First-principles data

[DFT (r2SCAN)] trigonal ZnRa₃Ge₂O₈ (P-3m1): atomic volume = 15.9 Å^3/atom
[DFT (r2SCAN)] orthorhombic TaAg₃S₄ (Pmn2₁): atomic volume = 23.5 Å^3/atom
[r2SCAN+U] tetragonal CoNiCaF₆ (P4₂nm): atomic volume = 12.8 Å^3/atom
[r2SCAN+rVV10] orthorhombic Ca₅Sb₂Te₂ (Cmce): atomic volume = 31.1 Å^3/atom
[DFT (r2SCAN)] NiIrSi2 (Pmm2): atomic volume = 12.5 Å^3/atom
[DFT (r2SCAN)] hexagonal Cu₉Mn₃Dy₂P₇ (P-6): atomic volume = 14.1 Å^3/atom; vs experiment: volume = 14.34 Å³/atom (173 K, diffraction)
[r2SCAN+rVV10] trigonal CeLiRbCl₆ (P-31c): atomic volume = 30.9 Å^3/atom
[DFT (r2SCAN)] tetragonal GeO₂ (I4₁/amd): atomic volume = 10.3 Å^3/atom; vs experiment: GeO2 (P42/mnm): volume = 9.20 Å³/atom (diffraction)
[DFT (r2SCAN)] rhombohedral Ni₂ScLa (R-3m): atomic volume = 20.1 Å^3/atom
[r2SCAN+rVV10] Tl3NdEr2S6 (C2/m): atomic volume = 26.0 Å^3/atom
[DFT (r2SCAN)] Ta6Co16Si7 (Fm-3m): atomic volume = 11.9 Å^3/atom
[DFT (r2SCAN)] monoclinic TiPa₂Li₃Se₆ (C2/m): atomic volume = 22.2 Å^3/atom
[r2SCAN+rVV10] monoclinic CeLa₂Br₆ (C2/m): atomic volume = 33.1 Å^3/atom
[DFT (r2SCAN)] hexagonal AlCoSm₃S₇ (P6₃): atomic volume = 21.3 Å^3/atom
[DFT (r2SCAN)] orthorhombic Pt₅NiMg₆ (Cmmm): atomic volume = 15.2 Å^3/atom
[DFT (r2SCAN)] tetragonal AgPd₃Y₂Ge₄ (P-4m2): atomic volume = 18.6 Å^3/atom
[r2SCAN+rVV10] monoclinic HgTl₂Br₈ (C2/m): atomic volume = 33.5 Å^3/atom
[DFT (r2SCAN)] tetragonal Al₄Ni₁₅Ge (P4/mmm): atomic volume = 11.0 Å^3/atom
[DFT (r2SCAN)] orthorhombic V₂Bi₂₄O₄₁ (P222): atomic volume = 16.2 Å^3/atom
[DFT (r2SCAN)] monoclinic La₆C₂O₃N (C2/m): atomic volume = 18.7 Å^3/atom
[r2SCAN+rVV10] cubic NaFr₂AsBr₆ (Fm-3m): atomic volume = 33.8 Å^3/atom
[DFT (r2SCAN)] monoclinic InAuCa₄ (C2/c): atomic volume = 32.9 Å^3/atom
[r2SCAN+rVV10] orthorhombic Rb₂Te₃ (Pnma): atomic volume = 40.0 Å^3/atom; vs experiment: volume = 40.83 Å³/atom (diffraction)
[r2SCAN+rVV10] triclinic SnLa₃O (P-1): atomic volume = 29.3 Å^3/atom
[DFT (r2SCAN)] ScHf2Pd3 (Imma): atomic volume = 18.3 Å^3/atom
[DFT (r2SCAN)] K2TlAlO4 (I-4): atomic volume = 16.5 Å^3/atom
[DFT (r2SCAN)] BaMg2Pd2Ga2 (R-3m): atomic volume = 21.6 Å^3/atom
[DFT (r2SCAN)] monoclinic Sc₆BSe₅ (C2/m): atomic volume = 19.6 Å^3/atom
[r2SCAN+rVV10] triclinic C₁₂H₈F₃N₃O (P-1): atomic volume = 9.7 Å^3/atom
[DFT (r2SCAN)] monoclinic CuBa₂ (C2/m): atomic volume = 43.4 Å^3/atom
[DFT (r2SCAN)] trigonal RhRaLiF₆ (P312): atomic volume = 15.9 Å^3/atom
[DFT (r2SCAN)] Pd2Zn3 (R-3m): atomic volume = 14.0 Å^3/atom